Calculated properties

At the r2SCAN+rVV10 level, KZnAl2As3 (space group P42/mmc) shows a formation energy from the elements of -0.52 eV/atom.
According to PBE0, BPO4 (boron orthophosphate) (space group C2221) has a formation energy from the elements of -2.40 eV/atom.
According to r2SCAN, Mn3Be (space group Pm-3n) has a formation energy from the elements of 0.07 eV/atom.
At the r2SCAN level, K2NiF4-type Sr2VO4 shows a formation energy from the elements of -3.04 eV/atom.
According to r2SCAN, LuHfTaO6 (space group Pc) has a formation energy from the elements of -3.58 eV/atom.
At the PBE level, Mg3Ir5B2 (space group P4/mbm) shows a formation energy from the elements of -0.43 eV/atom.
At the r2SCAN level, Ce2FeGa6 (space group Fm-3m) shows a formation energy from the elements of -0.54 eV/atom.
At the r2SCAN level, SmRuSi (space group P4/nmm) shows a formation energy from the elements of -0.85 eV/atom.
According to r2SCAN+rVV10, PbZnF6 (space group R-3) has a formation energy from the elements of -2.13 eV/atom.
At the r2SCAN+D4 level, HfMoO4(SeO3) (space group P1) shows a formation energy from the elements of -2.21 eV/atom.
According to r2SCAN+rVV10, Se3I2Br2 (space group P-1) has a formation energy from the elements of -0.02 eV/atom.
According to r2SCAN, LaYNi2O6 (space group P21) has a formation energy from the elements of -2.49 eV/atom.
At the r2SCAN level, Sc4CoGe (space group P4/mcc) shows a formation energy from the elements of -0.42 eV/atom.
At the r2SCAN level, TiMoSn (space group P63/mmc) shows a formation energy from the elements of 0.04 eV/atom.
At the r2SCAN+U level, Fe2SiO6 (space group P42/mnm) shows a formation energy from the elements of -1.80 eV/atom.
At the r2SCAN+U level, V4O5 (space group C2/m) shows a formation energy from the elements of -2.34 eV/atom.
At the r2SCAN level, In2W3O12 (indium(III) tungstate) (space group P2/c) shows a formation energy from the elements of -2.17 eV/atom.
According to r2SCAN+rVV10, Ba3P14 (space group P-3m1) has a formation energy from the elements of -0.54 eV/atom.
At the r2SCAN level, K3VO4 (tripotassium vanadate) (space group I-43m) shows a formation energy from the elements of -2.30 eV/atom.
According to r2SCAN, CsAgCrO4 (space group P1) has a formation energy from the elements of -1.63 eV/atom.
According to r2SCAN, Th2UO6 (space group P-3m1) has a formation energy from the elements of -4.01 eV/atom.
According to r2SCANh, AgFe(CO3)2 (space group R-3) has a formation energy from the elements of -1.36 eV/atom.
According to r2SCAN, RbCuZrS3 (space group Cmcm) has a formation energy from the elements of -1.49 eV/atom.
According to r2SCAN, cubic perovskite RbUO3 has a formation energy from the elements of -3.18 eV/atom. Experimentally, it has a formation enthalpy of -1521 kJ/mol (298.15 K, solution calorimetry).